| Crystal | Space group | measured | Method | Volume per atom [Å^3/atom] |
|---|---|---|---|---|
| cesium trichlorocobaltate(II) | P6_3/mmc | volume = 27.09 Å³/atom (diffraction) | r2SCAN+U | 27.6 |
| CaNi(CN)2 | P6_3/mmc | - | r2SCAN+rVV10 | 15.8 |
| caesium fluoride | P6_3/mmc | CsF (Fm-3m): volume = 27.11 Å³/atom (diffraction) | r2SCANh | 26.6 |
| MnFeF6 | P-421m | - | r2SCAN+U | 12.8 |
| Cs4PdSn4 | P42/n | - | PBE | 46.2 |
| Tl3GaCl6 | P2_1/c | - | PBE | 31.0 |
| FeBrCl | I-4 | - | r2SCAN+U | 24.6 |
| CsYTe2 | R-3m | - | r2SCAN+rVV10 | 38.9 |
| Sc5Nb5Si8 | P-1 | - | PBE | 17.2 |
| RbCd(CO3)F | P-6m2 | RbCd(CO3)F (P-6c2): volume = 15.23 Å³/atom (293 K, diffraction) | r2SCAN | 14.6 |
| Cs2AgFeCl6 | Fm-3m | - | r2SCAN+U | 27.3 |
| Pd2RhSe6 | P-31m | - | r2SCAN | 20.3 |